Simulation summary

According to r²SCAN, ordered Ba0.5Sr2.5MgAg2 [I4/mmm] has an energy of formation of -0.2 eV/atom. At the HSE06 level, Cu2TlAlSe2S2 [P1] shows a hole mass (harmonic mean over directions) of 0.402 m_e and an energy of mixing from Cu2TlAlSe4 and Cu2TlAlS4 in the I-4 structure of 3.221 meV/atom. According to mBJ, CaNO2Sb [Ima2] has a mean electron mass of 0.45 m_e. At the HISS+SOC level, Cl4Cu2Zn [I-42m] shows a mean electron mass of 0.38 m_e. According to DD-r2SCANH, MgMoO4 [Cmcm] has a calculated band gap of 6.9 eV. Measurements on MgMoO4 (C2/m) find a band gap of 4.97 eV (single crystal, optical absorption edge). At the r²SCAN level, AgMnO2 [C2/m] (+2% biaxial strain parallel to (100)) (remark: not the ground state) shows a volume of 13 Å³/atom. At the r2SCAN+SOC level, Co2CuZr2 [Immm] shows a density of states within about 0.2 eV of the Fermi level of 0.850 states/eV per atom. At the HSE06 level, Au2Mo3 [I4/mmm] (at the lattice parameters of Ta3Au2) shows a density of states within about 0.2 eV of the Fermi level of 0.452 states/eV per atom. According to HSE06+BSE, YAlO3 [Pnma] (+2.4% uniaxial strain along [100], other dimensions held) has a refractive index at 589 nm with excitons of 2.030. Experimentally, unstrained YAlO3 (Pnma) has a refractive index of 1.95 (single crystal, at 370 nm, Ce-activated). At the PBEsol+D3(BJ) level, Al2Mg2SeTe4 [P-3m1] shows a calculated smallest direct gap of 0.897 eV. At the B1WC level, AgCu2O6ScY2 [C2] shows a calculated band gap of 3.7 eV. According to LDA, Cs2O3Pb2 [R-3m] has a mean electron mass of 0.29 m_e. According to SevenNet-l3i5+D3(BJ) (machine-learned potential), Nb2P3Ta [Imm2] has a bulk modulus of 197 GPa. At the N12 level, CoFe2Pt3 [C2/m] shows a density of states within about 0.2 eV of the Fermi level of 0.867 states/eV per atom, a spin polarisation near the Fermi level of -57.54 % and a largest spin moment on one atom of 2.807 μB. At the HSE06 level, zinc blende AlAs [F-43m] (+0.75% biaxial strain parallel to (001)) shows a calculated smallest direct gap of 2.769 eV. As measured, unstrained AlAs (F-43m) has a smallest direct gap of 3.13 eV (Γ point). According to SevenNet-0+D3(BJ) (machine-learned potential), ZnSnSb2 [I-42d] (+1.5% biaxial strain in the (110) plane) has a lowest optical phonon at the zone centre (negative if imaginary) of 41.40 cm⁻¹. At the PBEsol level, Ag2CuPS4 [I-4] shows an elastic constant C13 of 65.87 GPa, an elastic constant C33 of 85.36 GPa, an elastic constant C44 of 14.33 GPa, a Poisson's ratio (Hill average) of 0.402 and a longitudinal speed of sound in a polycrystal of 4.534 km/s. At the r2SCANh level, CsPbSb [P63mc] shows a calculated smallest direct gap of 0.946 eV. At the LDA level, TaPd6In [P4/mmm] (remark: doubtful: it includes the strain energy of another functional's geometry) shows an energy of formation of -0.5 eV/atom. At the HSE12s level, LaCu2Zn2B [P4/mmm] shows a density of states within about 0.2 eV of the Fermi level of 0.528 states/eV per atom. At the r²SCAN level, Cd3HgMg2S3Te3 [P31m] shows a hole mass (harmonic mean over directions) of 0.373 m_e, a highest zone-centre vibration of the computed cell of 351.0 cm⁻¹ and an energy of mixing from MgCdSTe and HgCdSTe in the P3m1 structure of 0.083 meV/atom. At the HSE06 level, Ag3Fe3O4 [R-3m] (remark: not the ground state) shows a net moment of 1.1 μB/atom. At the PBEsol level, Ag2SnSb [Fm-3m] (remark: without LO-TO splitting) shows a top optical phonon of 87 cm-1. At the PET-OMat-S (machine-learned potential) level, chalcopyrite AgInS2 shows a volume of 25 Å³/atom. Experimentally, it has a volume of 24.16 Å³/atom (diffraction).